Computed values

rock-salt TaC (space group Fm-3m); vdW-DF-cx (remark: without LO-TO splitting); top zone-centre optical mode: 557 cm-1
ZrSi3C4 (space group #156); GFN1-xTB (tight binding) (remark: doubtful); directionally averaged hole effective mass (harmonic mean): 1.281 m₀
WMoO6 (space group Amm2); DFT-HSE06; theoretical Eg^dir: 2.757 eV
TiCo6Pb3Si3 (space group #156); DFT-PBE; density of states within about 0.4 eV of the Fermi energy: 0.985 states/eV per atom
ZrWSn2Se4S4 (space group #12), under biaxial strain of +0.75% in the (100) plane; DFT (LDA) (remark: doubtful: the average over energy may be far from the value at the Fermi level itself, and can even change the other way); density of states within about 0.4 eV of the Fermi energy: 0.432 states/eV per atom
Co3GeSi4 (space group R3); r²SCAN+rVV10; average volume per atom: 12.0 Å³/atom
Ni (space group #225); DFT-PBE; lattice parameter a: 3.518 Å; density: 8.952 g/cm³; average distance from each atom to its closest neighbor: 2.488 Å; vs experiment: a = 3.52 Å (cubic, 300 K), density 8.9 g/cm³ (fibre)
CaF2 (space group #225); DFT (LDA) (remark: without LO-TO splitting); top zone-centre optical mode: 343 cm-1; vs experiment: highest zone-centre phonon 323 cm⁻¹ (fluorite, single crystal, 300 K, Raman spectroscopy)
Ga2AsBi (space group P-4m2); DFT-PBE (remark: without LO-TO splitting); top zone-centre optical mode: 197 cm-1
NbZrS2Te2, sheet, -2.4% biaxial strain in its plane; DFT (LDA); density of states within about 0.2 eV of the Fermi energy: 0.590 states/eV per atom
monoclinic WP2, under biaxial strain of +1% in the (100) plane; PET-OMat-S (machine-learned potential); average volume per atom: 15.1 Å³/atom; vs experiment: unstrained WP2 (C2/m): volume 14.60 Å³/atom (diffraction)
ordered Al0.75In0.25N (space group #139), +2.4% [001] uniaxial strain, lateral dimensions fixed; DFT-r2SCAN; elastic strain energy: 6.548 meV/atom; uniaxial stress (+ tensile, − compressive): 9.128 GPa
HfZrGe2O8 (space group C2/m), +1.5% uniaxial strain along [010], other dimensions held; DFT-r2SCAN; theoretical bandgap energy: 1.80 eV
Pb8S2Se3Te3 (space group #25), [001] axis strained uniaxially by +2%; HSE06@PBE; theoretical bandgap energy: 0.92 eV
simple cubic Bi (space group #221); SevenNet-l3i5 (machine-learned potential); average volume per atom: 35.2 Å³/atom; vs experiment: Bi (R-3m): volume 35.39 Å³/atom (diffraction)
TaSiC2 (space group #186), lattice parameters set to TiSiC2 values; DFT-PBEsol; average distance from each atom to its closest neighbor: 1.921 Å; average distance from the Ta site to its 4 nearest neighbors: 2.034 Å
CaF2-type NiSi2; DFT-r2SCAN; density of states within about 0.2 eV of the Fermi energy: 0.277 states/eV per atom; average electron speed at the Fermi level: 6.838 10⁵ m/s
Co4MgGe (space group #187), under 10 GPa; DFT-PBE; average volume per atom: 11.4 Å³/atom
cubic perovskite SrVO3, ferromagnetic (001) planes stacked antiferromagnetically; DFT-PBEsol (remark: doubtful); maximum spin magnetic moment on a single atom: 0.143 Bohr magnetons
chalcopyrite ZnGeAs2 (space group #122); SevenNet-l3i5 (machine-learned potential); average volume per atom: 23.6 Å³/atom; vs experiment: volume 22.40 Å³/atom (diffraction)
Mo3S4Se2, 2D form, +1% in-plane biaxial strain; Stillinger-Weber (force field) (remark: without LO-TO splitting); top zone-centre optical mode: 496 cm-1
Ca3SeTe2 (space group #187); PET-OMat-S (machine-learned potential); C44: 20.85 GPa
Ba3ZrTi2O9 (space group #25), under biaxial strain of +3.6% in the (001) plane; DFT-PBE (remark: doubtful); directionally averaged hole effective mass (harmonic mean): 1.342 m₀
TiMoRu3Ir3 (space group #99); vdW-DF2; average volume per atom: 15.6 Å³/atom